Simulation summary

Formula  Space group  System  Functional  Remark  Result  measured
wurtzite Al0.67Sc0.33N with B on 4.17% of the cation sites  -  stress-free, one quasi-random Al30Sc16B2N48 cell  HSE06  not checked against measurements  lattice constant a 3.266 Å; lattice constant c 4.915 Å  -
wurtzite AlN with Zn on 12.5% of the cation sites and Si on 12.5% of the cation sites  -  stress-free, one quasi-random Al36Zn6Si6N48 cell  r2SCAN+rVV10  not checked against measurements  lattice constant a 3.100 Å; lattice constant c 4.994 Å  -
Ni2Ta9S6 (nickel tantalum sulfide)  P-62m  -  r²SCAN  -  lattice constant a 10.144 Å; lattice constant c 3.388 Å  a = 10.134, c = 3.37 Å (experimental cell quoted from Harbrecht and Franzen)
wurtzite AlN with Gd on 33.3% of the cation sites  -  (0001) film at -1% biaxial strain, one quasi-random Al32Gd16N48 cell  r2SCAN+rVV10  not checked against measurements  lattice constant a 3.316 Å; lattice constant c 5.289 Å  -
layered hexagonal (held flat) AlN with Sc on 27.1% of the cation sites  -  clamped to the wurtzite phase's (0001) plane at +1% biaxial strain, one quasi-random Al35Sc13N48 cell  LDA  not checked against measurements  lattice constant a 3.243 Å; lattice constant c 4.358 Å  -
Sc-doped layered hexagonal AlN (25% of cation sites, layers held flat)  -  clamped to the wurtzite phase's (0001) plane at -3% biaxial strain, one quasi-random Al36Sc12N48 cell  PBEsol  not checked against measurements  lattice constant a 3.130 Å; lattice constant c 4.603 Å  -
anatase TiO2 with 2 In for Ti and 2 Sb for Ti in 8 formula units  -  lowest arrangement found, stress-free, space group P2221, the ideal anatase cell's axes a ≤ b  LDA  not checked against measurements  lattice constant a 3.839 Å; lattice constant b 3.839 Å; lattice constant c 10.049 Å; volume per formula unit 37.02 Å³; largest deviation of a cell angle from 90° 0.1 degrees  -
nickel-doped HfO2 in the polar Pca2_1 phase, Ni on 9.38% of cation sites with compensating V_O on 4.69% of O sites  -  stress-free, one quasi-random Hf29Ni3O61 cell  PBEsol  not checked against measurements  lattice constant a 5.195 Å; lattice constant b 5.009 Å; lattice constant c 5.042 Å  -